Computed values

Formula & Symmetry & Case & experiment & Method & Remark & Conduction band minimum below the vacuum level [eV] \\
\hline
CdMoO6Te & P-42_1m & two-dimensional crystal, 2 layers & - & HSE06@PBE & - & 4.32 \\
ordered Cd0.75Hg0.25Te (0 1 0) & Cm & 9.2 Å film & - & LDA & - & 4.01 \\
In2SbBi & - & (11-20) film, about 7 Å thick ({110} on the underlying cubic axes), with As for the outermost Bi & - & PBE & - & 4.33 \\
Mo2S3Se & Pm & sheet, 1 layer & - & LDA & doubtful & 3.85 \\
orthorhombic GeS & Pnma & sheet, 3 layers & GeS (Pnma): electron affinity = 4.11 eV (photoemission ionisation energy minus band gap) & rev-vdW-DF2 & - & 3.76 \\
Mg3ZnS4 & R-3m & (11-20) surface, 5.5 Å film & - & PBEsol+D3 & - & 4.00 \\
monoclinic Li2O4S (1 0 0) & - & 8.1 Å film & - & PBE & - & 1.34 \\
In4AlPAs4 & R3m & (11-20) surface, 4.3 Å film & - & PBE & - & 3.58 \\
ordered Sn0.5Ge0.5S & - & two-dimensional crystal & - & r2SCAN+rVV10 & - & 3.81 \\
SSeSn & P6_3mc & two-dimensional crystal, 1 layer & - & HSE06@PBE & doubtful & 5.18 \\
wurtzite CdSe (10-10) & - & 15.2 Å film & CdSe (P63mc): electron affinity = 4.95 eV (approximate value) & PBEsol & - & 4.78 \\
θ-Al2O3 (1 0 0) & - & 11.6 Å film & Al2O3 (amorphous): electron affinity = 3 eV & PW91 & - & 2.83 \\
ordered GeSb2Se0.5Te3.5 & Cm & two-dimensional crystal, 1 layer & - & rev-vdW-DF2 & doubtful & 4.26 \\
ordered GaTe0.5Se0.5 & R3m & two-dimensional crystal, 4 layers & - & LDA & doubtful & 4.26 \\
O2PbSn & Imma & two-dimensional crystal, 1 layer & - & SCAN & - & 1.98 \\
ordered MoS0.5Se1.5 & P2/m & two-dimensional crystal, 1 layer & - & r2SCAN+D3(BJ) & doubtful & 4.22 \\
2H-S2Sn & P-3m1 & two-dimensional crystal, 4 layers & S2Sn (P-3m1): electron affinity = 4.16 eV (single crystal, 300 K, slight surface contamination, possible band bending, XPS and IPES) & HSE06@PBE & - & 4.94 \\
Ge4SiSn (11-20) & P3m1 & 4.1 Å film, hydrogen-capped & - & PBE & - & 3.22 \\
c-Si (1 1 0) & - & 9.7 Å film, hydrogen-capped & - & PBEsol & - & 3.72 \\
GaAlO3 & R-3 & (0001) surface, 17.9 Å film & - & PBE & - & 3.01 \\
Bi2OS2 & P4/nmm & two-dimensional crystal, 1 layer & - & LDA & - & 4.47 \\
ordered Ga0.5Al0.5Te & - & two-dimensional crystal, under -0.8% of biaxial strain in its plane & - & optB88-vdW & doubtful & 3.55 \\
ordered PbS0.2Se0.4Te0.4 (11-20) & R3m & 8.8 Å film & - & RPBE & - & 3.53 \\
O4SiTi (0 1 0) & Pmc2_1 & 15.3 Å film & - & HSE06 & - & 2.87 \\
m-HfO2 (0 1 0) & - & 10.3 Å film & HfO2 (phase not stated): electron affinity = 2.5 eV & RPBE & - & 1.85 \\
Li2ClF & P4/mmm & (110) surface, 7.1 Å film & - & r2SCAN & - & 0.72 \\
AgBiP2Se6 & R-3 & two-dimensional crystal, 3 layers & - & PBE0@PBE & doubtful & 3.68 \\
CCsNS (1 0 0) & Pnma & 4.1 Å film & - & PBE & - & 1.57 \\
Mg3Pb2Se6Sn (0 1 0) & C2/m & 12.4 Å film & - & PBE0@PBE & - & 2.96 \\
BaBiLi (10-10) & P-62m & 7.3 Å film & - & LDA & - & 2.58 \\
6H-CdI2 & P-3m1 & two-dimensional crystal, 2 layers & - & vdW-DF & - & 4.25 \\
In3STe2 & - & two-dimensional crystal & - & PBE & doubtful & 4.29 \\